Calculated properties

TASK predicts that Al3PAs2 (Imm2) (remark: doubtful) has a CBM effective mass of 0.31 m_e. PBEsol gives ordered Cd0.5Zn1.5GeO4 (R-3m) (remark: doubtful: two programs disagree under PBEsol) a directionally averaged lattice thermal conductivity κ_L at room temperature of 4.742 W/m·K, an in-plane (⊥ c) lattice thermal conductivity at room temperature of 4.876 W/m·K, a κ_ph ∥ c at room temperature of 4.475 W/m·K and an average lattice thermal conductivity of the isotopically pure crystal at room temperature of 4.792 W/m·K. r2SCAN predicts that Ba2CoAuN (P4/mmm) (under 3 GPa) has a mean atomic volume of 22.4 Å3/atom. r²SCAN-L gives Au2AgZn (P4/mmm) a formation energy from the elements of -0.14 eV per atom. r2SCAN predicts that marcasite-type RuAs2 (under uniaxial strain of +3% in the [001] direction) has a computed band gap of 0.50 eV. Experiment gives unstrained RuAs2 (Pnnm) an optical gap of 0.8 eV (powder, 295 K, approximate, diffuse reflectance). LDA predicts that cubic perovskite KTaO3 (under uniaxial strain of +2% in the [111] direction) has a mean atomic volume of 12.5 Å3/atom. In experiments on unstrained KTaO3 (Pm-3m), the volume is 12.69 Å³/atom (298 K, diffraction). PET-OMat-S (machine-learned potential) predicts that BeCd3S2Te2 (R3m) has a mean atomic volume of 27.6 Å3/atom. PBEsol gives Tl2PbCl6 (P-3m1) a lowest ω_opt(Γ) (< 0 if imaginary) of -35.85 cm-1.